Simulation summary

PBE gives the gallium aluminum phosphide Ga4Al3P7 (R3m) (14% unlike-species pairs, R3m ordering) a density of 3.280 g/cm³, a mean distance to the nearest neighbour of 2.383 Å, a lattice constant a of 3.893 Å and a lattice constant c of 66.73 Å.
rev-vdW-DF2 predicts that HgSWO6 (P-421m) has a density of 6.809 g/cm³, a mean distance to the nearest neighbour of 1.771 Å, a lattice constant a of 5.477 Å, a lattice constant c of 8.334 Å and a mean distance from the S site to its 4 nearest neighbours of 1.963 Å.
PBE gives NaLiTa2O6 (R3) a density of 6.496 g/cm³, a mean distance to the nearest neighbour of 1.998 Å, a lattice constant a of 5.332 Å, a lattice constant c of 15.20 Å and a mean distance from the Ta site to its first shell of neighbours of 1.984 Å.
r2SCAN gives the strontium magnesium sulfide SrMgS2 (P4/mmm) a density of 3.140 g/cm³, a mean distance to the nearest neighbour of 2.851 Å, a lattice constant a of 4.041 Å, a lattice constant c of 5.702 Å and a mean distance from the S site to its 6 nearest neighbours of 2.855 Å.
PBEsol gives RuNi5Cu2Al8 intermetallic (Cmmm) a density of 6.274 g/cm³, a mean distance to the nearest neighbour of 2.495 Å, a lattice constant a of 5.758 Å, a lattice constant b of 8.231 Å, a lattice constant c of 8.237 Å and a mean distance from the Ru site to its 14 nearest neighbours of 2.683 Å.
r2SCAN predicts that HfZrSi2O8 (Pmmm) has a density of 6.015 g/cm³, a mean distance to the nearest neighbour of 1.891 Å, a lattice constant a of 2.964 Å, a lattice constant b of 6.433 Å, a lattice constant c of 6.572 Å and a mean distance from the Zr site to its 6 nearest neighbours of 2.023 Å.
PBE gives InGa2AlSe6 (Cm) a density of 4.766 g/cm³, a mean distance to the nearest neighbour of 2.468 Å, a lattice constant a of 18.87 Å, a lattice constant b of 3.831 Å, a lattice constant c of 7.401 Å and a β of the conventional cell of 100.4 °.
PBE gives the copper bismuth oxide CuBiO2 (R-3m) a density of 9.287 g/cm³, a mean distance to the nearest neighbour of 2.379 Å, a lattice constant a of 3.571 Å, a lattice constant c of 14.79 Å and a mean distance from the Cu site to its 6 nearest neighbours of 2.354 Å.
PBEsol predicts that the lead tin zinc sulfide Pb2SnZn2S5 (R3m) has a density of 6.470 g/cm³, a mean distance to the nearest neighbour of 2.669 Å, a lattice constant a of 3.876 Å, a lattice constant c of 48.77 Å and a mean distance from the Zn site to its 6 nearest neighbours of 2.596 Å.
PBE predicts that the tantalum oxide TaO2 (I4_1/a) has a density of 9.922 g/cm³, a mean distance to the nearest neighbour of 1.982 Å, a lattice constant a of 9.736 Å, a lattice constant c of 6.015 Å and a mean distance from the Ta site to its 6 nearest neighbours of 2.070 Å. When TaO2 (tetragonal, P42/mnm) is measured, the density is 10 g/cm³ (298 K).
rev-vdW-DF2 gives the copper bismuth sulfide CuBiS2 (P3m1) a density of 5.986 g/cm³, a mean distance to the nearest neighbour of 2.412 Å, a lattice constant a of 3.883 Å, a lattice constant c of 7.151 Å and a mean distance from the Cu site to its 3 nearest neighbours of 2.283 Å. Experimentally, CuBiS2 (emplectite, Pnma) has a density of 6.38 g/cm³ (298 K, specific gravity).
PBEsol gives the calcium cobalt phosphide CaCo2P2 (I4/mmm) a density of 5.368 g/cm³, a mean distance to the nearest neighbour of 2.360 Å, a lattice constant a of 3.800 Å, a lattice constant c of 9.422 Å and a mean distance from the Co site to its 4 nearest neighbours of 2.212 Å. Experimentally, it has a = 3.858, c = 9.593 Å.
r2SCAN gives half-Heusler YPdSb a density of 7.402 g/cm³, a mean distance to the nearest neighbour of 2.848 Å, a lattice constant a of 6.577 Å and a mean distance from the Pd site to its 8 nearest neighbours of 2.848 Å. Experiment gives YPdSb (F-43m) a = 6.497 Å (MgAgAs type (half-Heusler)).
PBEsol predicts that LiAl intermetallic (P4/mmm) has a density of 1.857 g/cm³, a mean distance to the nearest neighbour of 2.702 Å, a lattice constant a of 3.068 Å, a lattice constant c of 3.222 Å and a mean distance from the Al site to its 8 nearest neighbours of 2.702 Å. In the lab, LiAl (δ, cubic, Fd-3m) shows a density of 1.725 g/cm³.
LDA gives ScNbO4 (P-4m2) a density of 5.514 g/cm³, a mean distance to the nearest neighbour of 1.999 Å, a lattice constant a of 3.458 Å, a lattice constant c of 5.085 Å and a mean distance from the Sc site to its 4 nearest neighbours of 2.034 Å.
PBEsol gives the sodium calcium lanthanum selenide Na3CaLaSe4 (P-43m) a density of 3.242 g/cm³, a mean distance to the nearest neighbour of 2.842 Å, a lattice constant a of 6.610 Å and a mean distance from the La site to its 4 nearest neighbours of 2.899 Å.
r2SCAN+D3(BJ) predicts that SrPbF4 (P4/nmm) has a density of 6.454 g/cm³, a mean distance to the nearest neighbour of 2.324 Å, a lattice constant a of 4.451 Å, a lattice constant c of 9.632 Å and a mean distance from the Sr site to its 4 nearest neighbours of 2.480 Å.
PBEsol predicts that ErNbMo4 intermetallic (F-43m) (-2% uniaxial strain parallel to [110]) has a density of 10.12 g/cm³, a mean distance to the nearest neighbour of 2.777 Å, a shortest distance from Nb to its first shell of neighbours of 3.069 Å, a longest distance from Nb to its first shell of neighbours of 3.274 Å and a mean transverse strain of 0.838 %.
PBE predicts that the titanium bismuth aluminum oxide TiBiAl2O6 (R32) has a density of 6.506 g/cm³, a mean distance to the nearest neighbour of 1.965 Å, a lattice constant a of 5.262 Å, a lattice constant c of 12.99 Å and a mean distance from the Ti site to its 12 nearest neighbours of 2.648 Å.
PBEsol gives InSbTe4 (Cmmm) a density of 5.944 g/cm³, a mean distance to the nearest neighbour of 2.917 Å, a lattice constant a of 9.662 Å, a lattice constant b of 9.781 Å, a lattice constant c of 4.417 Å and a mean distance from the Te site to its 3 nearest neighbours of 2.931 Å.
PBEsol gives LiI (Fm-3m) (-1% biaxial strain in the (001) plane) a density of 4.385 g/cm³, a mean distance to the nearest neighbour of 2.922 Å, a shortest distance from Li to its first shell of neighbours of 2.922 Å, a longest distance from Li to its first shell of neighbours of 2.969 Å and a strain normal to the (001) plane of 0.602 %. When unstrained LiI (Fm-3m) is measured, the density is 4.08 g/cm³ (298 K, Eu-activated).
LDA gives SrPbSnTiO6 (I-4) a density of 7.520 g/cm³, a mean distance to the nearest neighbour of 2.080 Å, a lattice constant a of 5.550 Å and a lattice constant c of 7.993 Å.
r2SCAN predicts that the scandium indium nitride ScInN2 (P3m1) has a density of 6.459 g/cm³, a mean distance to the nearest neighbour of 2.281 Å, a lattice constant a of 3.257 Å and a lattice constant c of 15.77 Å.
PBE predicts that vacancy-ordered double perovskite K2PtI6 (Fm-3m) has a density of 4.631 g/cm³, a mean distance to the nearest neighbour of 3.002 Å, a lattice constant a of 11.41 Å and a mean distance from the I site to its first shell of neighbours of 2.706 Å. As measured, K2PtI6 (Fm-3m) has a density of 5.18 g/cm³.
PBEsol gives PbSi5C5Sn (Pm) a density of 5.056 g/cm³, a mean distance to the nearest neighbour of 1.978 Å, a lattice constant a of 5.336 Å, a lattice constant b of 3.122 Å, a lattice constant c of 10.38 Å and a β of the conventional cell of 91.54 °.
PBE gives SrMg2As2 (P-3m1) a density of 3.730 g/cm³, a mean distance to the nearest neighbour of 2.799 Å, a lattice constant a of 4.443 Å, a lattice constant c of 7.448 Å and a mean distance from the Sr site to its 6 nearest neighbours of 3.220 Å.
PBE+D3(BJ) predicts that Bi3SbSe6 (R3m) has a density of 7.330 g/cm³, a mean distance to the nearest neighbour of 2.885 Å, a lattice constant a of 4.115 Å, a lattice constant c of 56.66 Å and a mean distance from the Se site to its first shell of neighbours of 2.948 Å.
PBEsol predicts that Au6HgSn (R-3m) has a density of 17.10 g/cm³, a mean distance to the nearest neighbour of 2.842 Å, a lattice constant a of 4.703 Å, a lattice constant c of 22.83 Å and a mean distance from the Au site to its first shell of neighbours of 2.961 Å.
LDA gives SrSnS2 (P21/c) a density of 4.571 g/cm³, a mean distance to the nearest neighbour of 2.675 Å, a lattice constant a of 5.829 Å, a lattice constant b of 11.54 Å, a lattice constant c of 5.868 Å and a β of the conventional cell of 95.17 °.
PBE gives Pb2SSe (R-3m) a density of 7.644 g/cm³, a mean distance to the nearest neighbour of 3.037 Å, a lattice constant a of 4.321 Å, a lattice constant c of 21.18 Å and a shortest distance from Pb to another atom of 3.017 Å.
PBEsol predicts that the silver indium telluride AgInTe2 (R-3m) has a density of 7.616 g/cm³, a mean distance to the nearest neighbour of 2.939 Å, a lattice constant a of 4.205 Å, a lattice constant c of 20.41 Å and a mean distance from the In site to its 6 nearest neighbours of 3.017 Å. Experimentally, AgInTe2 (chalcopyrite, I-42d) has a density of 6.12 g/cm³ (X-ray).
PBEsol gives the copper aluminum gallium oxide Cu2AlGaO4 (P312) a density of 5.725 g/cm³, a mean distance to the nearest neighbour of 1.875 Å, a lattice constant a of 5.045 Å and a lattice constant c of 11.36 Å.